DFT results

## Cs1 Mg1 Se3 Y1 (Cmcm, No. 63)
r2SCAN results
formation energy from the elements: -1.8 eV/atom

## neptunium diboride(0001) surface (P6/mmm, No. 191)
PBE results
surface energy: 2.8 J/m^2

## Ba3 Cs1 N3 Te3 (P2/m, No. 10)
r2SCAN results
density ρ: 4.40 g/cm3
E_compound − E_competing phases: 20 meV per atom
atomization energy per atom: 4.13 eV/atom

## ordered PtBr1.5Cl0.5 (P21, No. 4)
r2SCAN results
magnetic moment: 0.0 μB per atom

## Al4 As1 Ni5 (P4/mmm, No. 123)
r2SCAN results
volume: 12 Å³/atom

## HfGeSe (P4/nmm)
r2SCAN results
formation energy from the elements: -1.0 eV/atom

## CsY4In5 (P4/mmm), (001) surface
PBE results
E_vac − E_F: 1.8 eV

## Sn in Al20Ga26B2N48 at +2% strain
HSE (32% exact exchange) results
ΔE vs. unstrained binaries: 85 meV per cation

## Ga4 Ni3 (P4/mmm, No. 123)
PBE results
volume: 14 Å³/atom
measured: Ga4 Ni3 (Ia-3d): volume = 13.27 Å³/atom (diffraction)

## HfO2: monoclinic HfO2 with 1 C and 1 F added, and 3 O removed, in charge state −1, structure 2957b6
Our DFT code (PBEsol) results
E_rel (start = 0): -0.64 eV

## BAs, doped with 10^19.6 cm⁻³ Be, grown at 900 °C with anion share 0.5
Our DFT code (r2SCAN) results
common logarithm of the number of holes per cubic centimeter: 19.60
acceptor ionization energy: 0.0464 eV
decimal logarithm of the solubility in atoms per cubic centimetre: 19.52
supersaturation of the dopant: 0.0370 eV

## Si-face 3C-SiC(111) terminated with 2/3 Br and 1/3 Cl under −2.5% strain
VASP (PBE) results
remark: counted from the hydrogen-terminated face
surface stress change: -10.7 N/m

## YAuSi (P63mc)
PBE results
volume: 21 Å³/atom
measured: volume = 20.03 Å³/atom (diffraction)

## BaAlGeH (P3m1)
r2SCAN results
density ρ: 4.59 g/cm3
E_compound − E_competing phases: -92 meV per atom
atomization energy per atom: 3.60 eV/atom

## CH3NH2 adsorbed on a Si–Si dimer of the Si(100) surface
Serenity (CCSD(T)-in-PBE projector embedding) results
binding energy of the intact adsorbate: 1.55 eV
energy barrier for H migration: 0.820 eV
dissociated-state binding energy E_b: 2.83 eV
dissociation exothermicity: 1.28 eV

## In1 Pt2 Zr1 (Fm-3m, No. 225)
r2SCAN results
volume: 18 Å³/atom